DFT results

Compound	Space group	Case	Theory	Remark	Result	measured
Ge2SnO4	C2/m	-	hybrid DFT (HSE06)	-	theoretical minimum vertical band gap 3.370 eV	-
1T-tantalum disulfide	P-3m1	-	SCAN+rVV10	-	heat of formation -1.17 eV per atom	TaS2 (P63/mmc): formation enthalpy -354 kJ/mol (powder, Kubaschewski's thermochemical tables)
wurtzite CdS	P63mc	-0.5% uniaxial strain along [1-100]	DFT-PBEsol	-	V/N 24.8 Å^3/atom	unstrained CdS (P63mc): volume 25.12 Å³/atom (diffraction)
K2NaSbO4	I-4	-	hybrid DFT (HSE06)	doubtful: it relaxed to a cell whose proportions differ from the given one's by over 8%	conduction-band effective mass 0.49 m_e	-
monoclinic zinc tungstate	-	(010) in-plane biaxial strain of -1%	PET-MAD-S 1.6+D3(BJ) (machine-learned potential)	-	V/N 10.7 Å^3/atom	unstrained ZnWO4 (P2/c): volume 11.03 Å³/atom (diffraction)
TiSiC2	P63mc	+1.5% uniaxial strain along [11-20]	MACE-MPA-0 (machine-learned potential)	-	V/N 11.9 Å^3/atom	-
C3H3BrN2O3	P2_1/m	-	DFT (LDA)	doubtful	hole effective mass (harmonic mean over directions) 2.835 m_e	-
tantalum boride Ta3B2	P4/mbm	(110) in-plane biaxial strain of -1.5%	SG4	-	DOS near EF (about ±0.2 eV) 0.266 states/eV per atom; energy difference ΔE with respect to the unstrained lattice 10.02 meV per atom; mean in-plane normal stress in the tension-positive convention -8.816 GPa	-
Sn4S6TeSe	Pm	keeping the W4S6TeSe lattice	DFT (LDA)	-	DOS near EF (about ±0.4 eV) 0.366 states/eV per atom	-
tungsten manganese indium boride WMn2InB4	Pmmm	-	BLYP	-	magnetic moment 0.32 μB/atom	-
Ni3Si	Pm-3m	+2% biaxial strain in the (110) plane	DFT-PBEsol	-	V/N 10.6 Å^3/atom	-
BaCd2Al intermetallic	Cmcm	-	DFT-PBEsol	-	V/N 26.4 Å^3/atom	-
CaLaAgS2Se	Cmcm	-	MACE-MPA-0 (machine-learned potential)	-	lowest zone-centre optic mode frequency (negative when imaginary) 43.28 1/cm	-
eta-manganese(II) nitride	-	without spin polarization	DFT (r2SCAN)	-	DOS near EF (about ±0.4 eV) 1.615 states/eV per atom; energy relative to the FM-initialized state 1012 meV per Mn atom	-
Ag2PF8	C2/m	-	SevenNet-0 (machine-learned potential)	doubtful: it includes the strain energy of another functional's geometry	heat of formation -1.88 eV per atom	-
C3H6N2S	P2_1/c	at 1 gigapascals	HISS	doubtful: the cells may differ in a second way, such as a distortion that only some of them made, so their differences needn't come from the stated change	theoretical minimum vertical band gap 5.387 eV	-